YSc<sub>3</sub>AlN<sub>5</sub> (yttrium scandium aluminum nitride) [Imm2], +2.4% biaxial strain in the (010) plane by PBEsol → volume 11.7 Å³ per atom
AgCuAu intermetallic [I4mm], at 16 GPa by PBEsol+D3(BJ) → volume 13.4 Å³ per atom
β′-AgZn [Pm-3m] by r²SCAN → volume 15.5 Å³ per atom [lab value: volume = 15.72 Å³/atom (diffraction)]
InFe<sub>2</sub>GaO<sub>6</sub> (indium iron gallium oxide) [P-3m1], +1.5% biaxial strain in the (10-10) plane by PBE → volume 11.6 Å³ per atom